DFT results

Compound & Symmetry & Case & Theory & Result & measured \\
\hline
Mo1 O8 Sn3 & Cmmm, No. 65 & P atom occupying an O lattice site (PO) (site 1 of 3), 12.5% P-doped & PBEsol & unit cell dimension a 7.511 Å; lattice constant b 6.771 Å; c-axis lattice parameter 6.586 Å; average of the 3 shortest interatomic distances from the doping site 2.527 Å; per-atom volume change ΔV/V$_0$ 15.83 % & - \\
InGa2P2Sb & P3m1 & Mg substituting for In, 1 in 4 & PBE & unit cell dimension a 4.063 Å; c-axis lattice parameter 10.51 Å; average of the 4 shortest interatomic distances from the doping site 2.650 Å; per-atom volume change ΔV/V$_0$ -2.340 % & - \\
PtCoO$_2$ delafossite & - & Cu atom occupying a Co lattice site (CuCo), 14.3% Cu-doped & PBEsol & unit cell dimension a 2.816 Å; c-axis lattice parameter 17.80 Å; average of the 6 shortest interatomic distances from the doping site 1.966 Å; per-atom volume change ΔV/V$_0$ 1.040 % & - \\
Mg1 N2 Sn1 & P3m1, No. 156 & - & PBEsol & unit cell dimension a 3.420 Å; c-axis lattice parameter 5.545 Å; ρ 5.055 g/cm^3; average distance from each atom to its closest neighbor 2.046 Å; mean Sn NN distance 1.994 Å & - \\
Al1 N3 Sc2 & P2/m, No. 10 & Ti atom occupying a Sc lattice site (TiSc) (site 2 of 3), substituted fraction x = 1/8 & PBE & unit cell dimension a 5.365 Å; lattice constant b 3.080 Å; c-axis lattice parameter 7.561 Å; average of the 6 shortest interatomic distances from the doping site 2.131 Å; per-atom volume change ΔV/V$_0$ -2.059 % & - \\
GeSb2Se4 & R3m & - & rev-vdW-DF2 & unit cell dimension a 4.023 Å; c-axis lattice parameter 39.03 Å; ρ 5.755 g/cm^3; average distance from each atom to its closest neighbor 2.792 Å; mean interlayer distance 13.01 Å & - \\
N4 Ta3 W3 & P4mm, No. 99 & - & r²SCAN & unit cell dimension a 3.030 Å; c-axis lattice parameter 12.73 Å & - \\
α-Al$_2$O$_3$ & R$\bar{3}$c, No. 167 & Ga atom occupying an Al lattice site (GaAl), substituted fraction x = 1/16 & PBE & unit cell dimension a 4.824 Å; c-axis lattice parameter 13.15 Å; average of the 6 shortest interatomic distances from the doping site 2.002 Å; per-atom volume change ΔV/V$_0$ 0.945 % & - \\
Ga1 Sn1 & I$\bar{4}$m2, No. 119 & - & PBE & unit cell dimension a 5.549 Å; c-axis lattice parameter 3.097 Å; ρ 6.564 g/cm^3; average distance from each atom to its closest neighbor 2.880 Å; shortest nearest-neighbor distance 2.880 Å & - \\
Ag1 O4 Sr2 & I4/mmm, No. 139 & - & PBE & unit cell dimension a 4.097 Å; c-axis lattice parameter 12.47 Å; ρ 5.508 g/cm^3; average distance from each atom to its closest neighbor 2.157 Å; shortest nearest-neighbor distance 2.049 Å & - \\
Ca2 Pb3 Sn3 & P$\bar{4}$m2, No. 115 & - & PBEsol & unit cell dimension a 4.793 Å; c-axis lattice parameter 9.525 Å & - \\
Au1 Cu3 O2 & R$\bar{3}$m, No. 166 & - & PBEsol & unit cell dimension a 5.770 Å; c-axis lattice parameter 8.489 Å; ρ 8.540 g/cm^3; average distance from each atom to its closest neighbor 1.872 Å; shortest nearest-neighbor distance 1.835 Å & - \\
zinc-blende AlP & - & - & LDA & unit cell dimension a 5.432 Å; ρ 2.401 g/cm^3; average distance from each atom to its closest neighbor 2.352 Å; average nearest-neighbor distance around Al (CN = 4) 2.352 Å & a = 5.45 Å (300 K), density 2.38 g/cm³ (298 K) \\
GeSiO4 & P21 & - & PBEsol & unit cell dimension a 4.975 Å; lattice constant b 5.012 Å; c-axis lattice parameter 7.020 Å; ρ 3.125 g/cm^3; average distance from each atom to its closest neighbor 1.678 Å; conventional unit-cell parameter β 90.22 deg & - \\
ordered GaP$_{0.25}$As$_{0.5}$Sb$_{0.25}$ & Cm, No. 8 & - & PBE & unit cell dimension a 13.59 Å; lattice constant b 4.105 Å; c-axis lattice parameter 7.117 Å; ρ 4.941 g/cm^3; average distance from each atom to its closest neighbor 2.463 Å; conventional unit-cell parameter β 100.1 deg & - \\
ordered K$_{2.5}$Na$_{0.5}$SbO$_4$ & P2, No. 3 & N atom occupying an O lattice site (NO) (site 2 of 4), 6.25% N-doped & PBEsol & unit cell dimension a 5.674 Å; lattice constant b 7.449 Å; c-axis lattice parameter 6.334 Å; average of the 2 shortest interatomic distances from the doping site 2.192 Å; per-atom volume change ΔV/V$_0$ 1.088 % & - \\
Pt1 Se2 & - & atomically thin sheet & PBEsol & unit cell dimension a 3.700 Å; vertical distance between the top and bottom atoms 2.593 Å & - \\
ordered In$_{0.25}$Ga$_{0.5}$Sc$_{0.25}$N & P3m1, No. 156 & - & PBEsol & unit cell dimension a 3.343 Å; c-axis lattice parameter 10.81 Å; ρ 5.635 g/cm^3; average distance from each atom to its closest neighbor 1.999 Å; shortest nearest-neighbor distance 1.937 Å & - \\
B1 C5 Hf3 Ta3 & P1, No. 1 & - & PBEsol & unit cell dimension a 3.205 Å; lattice constant b 6.431 Å; c-axis lattice parameter 7.173 Å & - \\
In2 Mn1 O6 Ti1 & P$\bar{6}$m2, No. 187 & - & LDA & unit cell dimension a 3.317 Å; c-axis lattice parameter 11.93 Å & - \\
Ba2 Fe1 O6 Ta1 & P4/mmm, No. 123 & H atom occupying an O lattice site (HO) (next to 2 Fe), 16.7% H-doped & LDA & unit cell dimension a 3.971 Å; c-axis lattice parameter 7.823 Å; average of the 2 shortest interatomic distances from the doping site 1.987 Å; per-atom volume change ΔV/V$_0$ -1.901 % & - \\
Ge4 Si1 Sn1 & C2, No. 5 & - & PBEsol & unit cell dimension a 8.478 Å; lattice constant b 8.497 Å; c-axis lattice parameter 7.177 Å & - \\
Ge1 O6 Si2 & C2, No. 5 & B atom occupying a Si lattice site (BSi), substituted fraction x = 1/8 & PBE & unit cell dimension a 8.757 Å; lattice constant b 4.921 Å; c-axis lattice parameter 5.504 Å; average of the 4 shortest interatomic distances from the doping site 1.476 Å; per-atom volume change ΔV/V$_0$ -3.320 % & - \\
C1 N1 Zr2 & P4/mmm, No. 123 & O atom occupying a N lattice site (ON), substituted fraction x = 1/8 & PBE & unit cell dimension a 3.294 Å; c-axis lattice parameter 4.647 Å; average of the 6 shortest interatomic distances from the doping site 2.396 Å; per-atom volume change ΔV/V$_0$ 0.104 % & - \\
Mo1 Nb1 W2 & Imm2, No. 44 & - & PBE & unit cell dimension a 3.200 Å; lattice constant b 4.539 Å; c-axis lattice parameter 9.047 Å; ρ 14.06 g/cm^3; average distance from each atom to its closest neighbor 2.759 Å; shortest nearest-neighbor distance 2.751 Å & - \\
ordered Sn$_{0.5}$Ge$_{0.5}$Se$_2$ & P$\bar{3}$m1, No. 164 & Al atom occupying a Sn lattice site (AlSn), substituted fraction x = 1/4 & rev-vdW-DF2 & unit cell dimension a 3.752 Å; c-axis lattice parameter 11.54 Å; average of the 6 shortest interatomic distances from the doping site 2.591 Å; per-atom volume change ΔV/V$_0$ -3.745 % & - \\
Al1 Li2 Pd1 & F$\bar{4}$3m, No. 216 & - & PBE & unit cell dimension a 6.101 Å & a = 6.033 Å (diffraction) \\
ordered InAs$_{0.5}$P$_{0.5}$ & P3m1, No. 156 & - & PBE & unit cell dimension a 4.284 Å; c-axis lattice parameter 7.044 Å; ρ 4.975 g/cm^3; average distance from each atom to its closest neighbor 2.610 Å; average nearest-neighbor distance around As (CN = 4) 2.657 Å & - \\
Mg2 Pr1 & I4$_1$/amd, No. 141 & - & PBE & unit cell dimension a 6.182 Å; c-axis lattice parameter 8.710 Å; ρ 3.782 g/cm^3; average distance from each atom to its closest neighbor 3.261 Å; average nearest-neighbor distance around Pr (CN = 16) 3.660 Å & - \\
ordered CuCl$_{0.5}$Br$_{0.5}$ & Pmc2$_1$, No. 26 & - & PBEsol & unit cell dimension a 3.835 Å; lattice constant b 6.615 Å; c-axis lattice parameter 6.347 Å; ρ 5.000 g/cm^3; average distance from each atom to its closest neighbor 2.315 Å; shortest nearest-neighbor distance 2.275 Å & - \\
ordered Cd$_{0.2}$Zn$_{0.8}$S$_{0.2}$Se$_{0.8}$ & Cm, No. 8 & - & PBEsol & unit cell dimension a 6.927 Å; lattice constant b 3.999 Å; c-axis lattice parameter 16.64 Å & - \\
ordered CaSe$_{0.5}$Te$_{0.5}$ & R$\bar{3}$m, No. 166 & - & PBE & unit cell dimension a 4.364 Å; c-axis lattice parameter 21.48 Å & - \\